{"formula": "Sc2Se3", "sg": "P21/m, No. 11", "xc": "DFT-r2SCAN", "volume [A^3/atom]": 24.8}
{"formula": "Hf3S4Te2", "sg": "C2/m, No. 12", "xc": "HSE06+D3(BJ)", "computed bandgap energy [eV]": 0.00}
{"formula": "LaBiSc2O6", "sg": "R3, No. 146", "case": "at the lattice parameters of LaBiAl2O6", "xc": "DFT-PBEsol", "computed bandgap energy [eV]": 2.54}
{"formula": "CoC2N2SeS", "sg": "Cm, No. 8", "xc": "r²SCAN+rVV10", "enthalpy of formation [eV per atom]": 0.16}
{"formula": "RbLaO2", "sg": "R-3m, No. 166", "measured": "volume 19.82 Å³/atom (diffraction)", "xc": "optB88-vdW", "volume [A^3/atom]": 19.8}
{"formula": "YInO3", "sg": "Pnma, No. 62", "case": "3 GPa", "xc": "HISS+SOC", "computed direct gap Eg,dir [eV]": 5.480}
{"formula": "MgCdTe2", "sg": "I-42d", "xc": "PBEsol+D3", "volume [A^3/atom]": 33.2}
{"formula": "Sr3MgCo2O6", "sg": "C2, No. 5", "xc": "DFT-r2SCAN", "remark": "not the ground state; doubtful", "hole eff. mass (directional harmonic avg.) [m₀]": 6.195}
{"formula": "Re5Ga", "sg": "Cmmm, No. 65", "xc": "DFT-HSE06", "wavenumber of the lowest-lying optical phonon at the Brillouin zone centre (negative if imaginary) [1/cm]": -63.30}
{"formula": "CoPbF6", "sg": "R-3", "xc": "DFT (LDA)", "DOS near EF (about ±0.2 eV) [states/eV per atom]": 0.896, "spin polarization ratio near the Fermi energy [%]": -77.33, "maximum local spin moment [μB]": 2.627}
{"formula": "Ba5P4", "sg": "Cmce, No. 64", "case": "(001) biaxial strain, ε = +3%", "xc": "CHGNet 0.3.0+D3(BJ) (machine-learned potential)", "ΔE vs. the undeformed cell [meV/atom]": 5.937, "average in-plane normal stress (+ tensile, − compressive) [GPa]": 1.018}
{"formula": "Zr3CoNi2Ga3", "sg": "P-62m, No. 189", "xc": "DFT-PBEsol", "DOS near EF (about ±0.2 eV) [states/eV per atom]": 0.663}
{"formula": "LiBiTi2O6", "sg": "P4mm", "xc": "LDA+U", "remark": "doubtful: it relaxed to a cell whose proportions differ from the given one's by over 8%", "CBM effective mass [m₀]": 1.01}
{"formula": "ilmenite-type ZnSiO3", "sg": "R-3, No. 148", "case": "10 GPa", "xc": "HISS", "computed direct gap Eg,dir [eV]": 7.944}
{"formula": "In2Ga2S5Se", "sg": "C2", "case": "-1.5% uniaxial strain along [100]", "xc": "DFT-r2SCAN", "wavenumber of the lowest-lying optical phonon at the Brillouin zone centre (negative if imaginary) [1/cm]": 58.53}
{"formula": "SrSn3O4", "sg": "P-62c, No. 190", "xc": "DFT-HSE06", "volume [A^3/atom]": 18.2}
{"formula": "PbMgZn2Se2Te2", "sg": "Cm, No. 8", "xc": "DFT-PBEsol", "remark": "doubtful", "CBM effective mass [m₀]": 0.47}
{"formula": "Pt3Cu2Ge", "sg": "Cmmm, No. 65", "xc": "HSEsol", "DOS near EF (about ±0.2 eV) [states/eV per atom]": 0.239}
{"formula": "RbCl2F", "sg": "P4/mmm, No. 123", "case": "under uniaxial strain of +0.5% in the [100] direction", "xc": "DFT (LDA)", "wavenumber of the lowest-lying optical phonon at the Brillouin zone centre (negative if imaginary) [1/cm]": 46.81}
{"formula": "BaAgAuGa2", "sg": "Imm2, No. 44", "xc": "PET-OMat-S (machine-learned potential)", "B0 [GPa]": 53}
{"formula": "Hg3ZnSeTe3", "sg": "Pmm2, No. 25", "case": "(001) biaxial strain, ε = +0.8%", "xc": "Stillinger-Weber (force field)", "wavenumber of the lowest-lying optical phonon at the Brillouin zone centre (negative if imaginary) [1/cm]": 39.90}
{"formula": "Au2AgGa2", "sg": "P-3m1, No. 164", "xc": "HISS", "remark": "doubtful: it relaxed to a cell whose proportions differ from the given one's by over 8%", "wavenumber of the lowest-lying optical phonon at the Brillouin zone centre (negative if imaginary) [1/cm]": 64.48}
{"formula": "NiWF6", "sg": "R-3", "xc": "DFT-r2SCAN", "volume [A^3/atom]": 12.7}
{"formula": "LiTaRuSi", "sg": "F-43m, No. 216", "xc": "PET-MAD-S 1.6+D3(BJ) (machine-learned potential)", "enthalpy of formation [eV per atom]": -0.50}